Simulation summary

* GaAlSb2 (P-4m2): PET-OMAD-S+D3(BJ) (machine-learned potential) cell volume per atom 28 Å3/atom
* TiVC2 (P4/mmm): PET-OMat-S (machine-learned potential) c44 177.6 GPa, Poisson's ratio ν_H in the Hill approximation 0.218, v_L (polycrystal) 10.04 km/s, polycrystalline shear wave velocity 6.028 km/s, elastic-constant Debye temperature T_D 935.7 K
* rock-salt SrO (Fm-3m): PBE (remark: without LO-TO splitting) highest phonon wavenumber at q = 0 (without LO–TO splitting) 191 1/cm [expt.: highest zone-centre phonon = 224.2 cm⁻¹ (TO mode)]
* AlB2-type NbB2 (P6/mmm), under biaxial strain of +2% in the (11-20) plane: r2SCAN cell volume per atom 10 Å3/atom